At the HSE06 level, a lead-for-aluminum substitution in chalcopyrite CuAlTe₂ (on 1 of 8 sublattice sites) shows a calculated largest energy gap near the Fermi level of 1.030 eV and a calculated occupied-unoccupied gap of 0.000 eV. As measured, undoped CuAlTe2 (I-42d) has a band gap of 2.06 eV.

At the vdW-DF2 level, Se substituting for Ge in kesterite Cu2ZnGeS4 [I-4] (1 in 4) shows a calculated largest energy gap near the Fermi level of 0.557 eV and a calculated occupied-unoccupied gap of 0.557 eV. Experimentally, undoped Cu2ZnGeS4 (I-4) has a band gap of 2.25 eV (single crystal, spectroscopic ellipsometry at room temperature).

According to HISS+SOC, Ta₂O₅ [Cmmm, #65] has a calculated largest energy gap near the Fermi level of 4.450 eV and a calculated occupied-unoccupied gap of 4.450 eV. Experimentally, Ta2O5 (phase not stated) has a band gap of 3.9 eV.

According to HSE06, a calcium-for-molybdenum substitution in wolframite-type NiMoO₄ (on 1 of 4 sublattice sites) (remark: not the ground state) has a calculated largest energy gap near the Fermi level of 1.486 eV, a calculated occupied-unoccupied gap of 1.486 eV, a net spin magnetic moment per cell of 4 μ_B and a maximum local spin moment of 1.046 μ_B. Measurements on undoped NiMoO4 (P2/c) find a band gap of 1.7 eV (polycrystal, 295 K, optical reflectance edge).

At the HSEsol level, neutral phosphorus on the vanadium site in CrVO4-type PVO₄ [Cmcm, #63] (36-atom simulation cell) (remark: not the ground state) shows a calculated largest energy gap near the Fermi level of 2.693 eV, a calculated occupied-unoccupied gap of 2.693 eV, a net spin magnetic moment per cell of 10 μ_B and a maximum local spin moment of 1.660 μ_B.

According to HSE06+D3(BJ), a tin-for-gallium substitution in AgGaP₂Se₆ [P-31c, #163] (on 1 of 4 sublattice sites) has a calculated largest energy gap near the Fermi level of 0.664 eV and a calculated occupied-unoccupied gap of 0.000 eV. Experimentally, undoped AgGaP2Se6 (β, trigonal) has a band gap of 1.91 eV.

At the DSH level, a mercury-for-zinc substitution in ZnAs₂ [P4₃2₁2, #96] (on 1 of 16 sublattice sites) shows a calculated largest energy gap near the Fermi level of 1.558 eV and a calculated occupied-unoccupied gap of 1.558 eV. Measurements on undoped ZnAs2 (P21/c) find a band gap of 0.92 eV.

According to LDA, Sb substituting for N (site 4 of 6) in AlB2N3 [Pm] (1 in 36) has a calculated largest energy gap near the Fermi level of 1.322 eV and a calculated occupied-unoccupied gap of 1.322 eV.

According to evGW0@r2SCAN, C40 CrSi2 [P6222] has a calculated largest energy gap near the Fermi level of 0.582 eV and a calculated occupied-unoccupied gap of 0.582 eV. Measurements on it find a band gap of 0.3 eV (300 K).

According to r2SCAN, Ni substituting for Ag in chalcopyrite AgGaS2 [I-42d] (1 in 8) has a calculated largest energy gap near the Fermi level of 0.818 eV and a calculated occupied-unoccupied gap of 0.818 eV. In experiments on undoped AgGaS2 (chalcopyrite, I-42d), the band gap is 2.55 eV.

At the HSE06 level, a vanadium-for-niobium substitution in ferroelectric LiNbO₃ (on 1 of 8 sublattice sites) shows a calculated largest energy gap near the Fermi level of 4.549 eV and a calculated occupied-unoccupied gap of 4.549 eV. In the lab, undoped LiNbO3 (R3c) shows an optical gap of 3.85 eV (single crystal, congruent composition, absorption edge at 322 nm).

According to HSE06, a mercury-for-cadmium substitution (site 5 of 5) in Cd₅Zn₃S₆Te₂ [R3m, #160] (on 1 of 15 sublattice sites) has a calculated largest energy gap near the Fermi level of 0.337 eV and a calculated occupied-unoccupied gap of 0.337 eV.

According to r2SCAN50, a neutral Mg vacancy (site 1 of 2) in Mg3NiO4 [Cmmm] (32-atom cell) has a calculated largest energy gap near the Fermi level of 4.692 eV, a calculated occupied-unoccupied gap of 2.614 eV, a net spin magnetic moment per cell of 6 μ_B and a maximum local spin moment of 1.811 μ_B.

At the HSE06 level, a palladium-for-aluminum substitution in Al₆Ge₅ [R-3c, #167] (on 1 of 24 sublattice sites) shows a calculated largest energy gap near the Fermi level of 0.214 eV and a calculated occupied-unoccupied gap of 0.000 eV.

According to PBEsol, a hafnium-for-bismuth substitution in LiBiO₃ [R3c, #161] (on 1 of 8 sublattice sites) has a calculated largest energy gap near the Fermi level of 0.903 eV and a calculated occupied-unoccupied gap of 0.000 eV. Experimentally, undoped LiBiO3 (Pccn) has an optical gap of 1.8 eV (diffuse reflectance).

According to PBEsol, Sc₆InAlN₈ [Cm, #8] has a calculated largest energy gap near the Fermi level of 0.529 eV and a calculated occupied-unoccupied gap of 0.529 eV.

At the N12 level, a neutral rubidium monovacancy (site 2 of 3) in Rb₃KCu₂P₂ [Pm, #6] (32-atom simulation cell) shows a calculated largest energy gap near the Fermi level of 1.187 eV and a calculated occupied-unoccupied gap of 0.000 eV.

According to LDA, Zr substituting for In in AgInSSe [I212121] (1 in 8) has a calculated largest energy gap near the Fermi level of 0.261 eV and a calculated occupied-unoccupied gap of 0.000 eV.

According to HISS, a neutral chlorine monovacancy in CsScCdCl₆ [P312, #149] (27-atom simulation cell) (remark: doubtful: the cell's symmetry or starting geometry may have kept it from a lower structure) has a calculated largest energy gap near the Fermi level of 4.615 eV and a maximum local spin moment of 0.694 μ_B.

At the DD-r2SCANH level, In₄Ga₃BP₈ [P2, #3] shows a calculated largest energy gap near the Fermi level of 1.611 eV and a calculated occupied-unoccupied gap of 1.611 eV.

At the HSE06 level, a lead-for-hafnium substitution in o-HfO₂ [Pca2₁, #29] (12.5% Pb doping) shows a calculated largest energy gap near the Fermi level of 4.010 eV and a calculated occupied-unoccupied gap of 4.010 eV. When HfO2 (phase not stated) is measured, the band gap is 6.0 eV (gate oxide).

According to evGW0@r2SCAN, BaMgTe2O7 [Ama2] has a calculated largest energy gap near the Fermi level of 4.856 eV and a calculated occupied-unoccupied gap of 4.856 eV.

At the HISS level, GeSi8C [Cm] shows a calculated largest energy gap near the Fermi level of 0.631 eV and a calculated occupied-unoccupied gap of 0.631 eV.

According to BEEF-vdW, an indium-for-zinc substitution in CdZnSeTe [Cc, #9] (on 1 of 8 sublattice sites) has a calculated largest energy gap near the Fermi level of 0.616 eV and a calculated occupied-unoccupied gap of 0.000 eV.